W₃GeSi₅ (space group I4mm) by SevenNet-l3i5 (machine-learned potential) => mean atomic volume 14.0 Å3/atom
V₄CrCN₄ (space group I4mm) by r2SCAN (remark: doubtful: it includes the strain energy of another functional's geometry) => formation energy from the elements -0.99 eV per atom
SrCaFeN₂ (space group C2/m), uniaxial strain ε = -1.5% along [100] by r2SCAN => hole effective mass (harmonic mean over directions) 2.068 m₀, largest on-site spin moment 2.821 μB, energy difference ΔE with respect to the unstrained lattice 0.556 meV/atom, tension-positive uniaxial stress -0.529 GPa
NbPt₂Se₆ (space group C2/m) by HSE06+D3(BJ) => DOS within ~0.2 eV of EF 0.240 states/eV per atom
InGa₃Al₂N₆ (space group C222) by WC => electron effective mass 0.19 m₀
Mo₅Ni₄ (space group I4/mmm), uniaxial strain ε = -2% along [110] by PBEsol => theoretical band-gap energy 0.00 eV
TiNi (space group P4/nmm) by MS0 => formation energy from the elements -0.28 eV per atom; vs lab value: TiNi (phase not stated): formation enthalpy = -15.9 kcal/mol, or -0.345 eV/atom (298 K)
L12 Ni3Sn (space group Pm-3m), -1.2% uniaxial strain along [001] by PBEsol (remark: doubtful: the average over energy may be far from the value at the Fermi level itself, and can even change the other way) => DOS within ~0.2 eV of EF 0.691 states/eV per atom
FeNb₂S₆ (space group Cm), ordered Cm structure with 56% unlike-atom pairs by HISS => magnetization M 0.11 μB per atom
UReB3 (space group P63/mmc), +2.4% uniaxial strain along [11-20] by optB86b-vdW => mean atomic volume 11.5 Å3/atom; vs lab value: unstrained UReB3 (P63/mmc): volume = 11.40 Å³/atom (diffraction)
La₂SnBr₂ (space group R3̄m) by HSE06+D3 => a 4.547 Å, c lattice constant 30.38 Å, calculated density 5.095 g/cm^3, average nearest-neighbor distance 3.128 Å, shortest bond length from La to its first coordination sphere 3.111 Å, maximum first-shell bond length around lanthanum 3.196 Å
Lu₂TeS (space group R3̄m) by r2SCAN => mean atomic volume 23.1 Å3/atom
MgZr₈ (space group P6/mmm) by r2SCAN => mean atomic volume 22.7 Å3/atom
Ga₂TeS (space group P4/mmm), at 1 GPa by LDA => DOS within ~0.2 eV of EF 0.349 states/eV per atom, ⟨vF⟩ 8.921 10⁵ m/s
TiRh₂Al₅ (space group Cm), uniaxial strain ε = -0.8% along [001] by HSE06 => DOS within ~0.2 eV of EF 0.379 states/eV per atom
Ge₂STe (space group R3m) by MACE-MPA-0 (machine-learned potential) => lowest optical phonon frequency at Γ (imaginary shown as negative) 63.60 cm-1
Ti₄CuNi (space group P4/mmm), at 8 GPa by r2SCAN => a 2.919 Å, c lattice constant 9.928 Å, calculated density 6.160 g/cm^3, average nearest-neighbor distance 2.599 Å, shortest bond length from Ni to its first coordination sphere 2.559 Å, maximum first-shell bond length around nickel 2.559 Å
GaSbO₄ (space group Pnc2) by PBEsol => GH 95.42 GPa, E_VRH 246.7 GPa, ν_VRH 0.293, polycrystalline longitudinal elastic wave velocity vl 7.016 km/s, transverse elastic wave velocity in the polycrystal 3.799 km/s
C₂I₄O₂Pt₂ (space group C2/c) by rVV10 => theoretical minimum direct band gap 1.442 eV
SrLaFe2O5 (space group P4/mmm) by PBEsol => magnetization M 0.75 μB per atom
Ag₂CdSiO₄ (space group I4̄) by r2SCAN => a 5.850 Å, c lattice constant 6.242 Å, calculated density 6.533 g/cm^3, average nearest-neighbor distance 1.915 Å
InTaO₄ (space group Cmc2₁) by BEEF-vdW (remark: doubtful) => hole effective mass (harmonic mean over directions) 1.540 m₀
yuanjiangite (AuSn) by PBEsol => theoretical band-gap energy 0.00 eV; vs lab value: band gap = 0 eV (B8_1, a metal, no gap)
RuCo4Ag3 (space group Pmmm) by PBEsol => mean atomic volume 13.2 Å3/atom